Simulation summary

Compound & Space group & Case & measured & Theory & Result \\
\hline
Au & Fm-3m & (110) surface, 11.4 Å film & work function = 5.37 eV (fcc, (110) face) & DFT-LDA & E$_{vac}$ − E$_{F}$ 5.4 eV \\
orthorhombic TiTaGe$_{2}$Si$_{2}$ & F222 & - & - & GGA-PBEsol & density of states N(E) averaged over approximately E$_{F}$ ± 0.4 eV 0.291 states/eV per atom \\
orthorhombic SiS$_{2}$ & Ibam & As substitutional on S, sublattice concentration 1/24 & - & PBE+D3(BJ) & cell length a 5.295 Å; lattice parameter b 9.709 Å; lattice parameter c 5.536 Å; ⟨d⟩ from the doped site to its 2 NNs 2.355 Å; atomic volume change ΔΩ/Ω$_{0}$ 0.185 % \\
Ba2TiZrO6 & Fm-3m & - & Ba2TiZrO6 (alloy, Pm-3m): band gap = 3.3 eV (diffuse reflectance) & PW91 & calculated widest DOS gap near the Fermi level E$_{F}$ 2.336 eV; calculated HOMO-LUMO gap 2.336 eV \\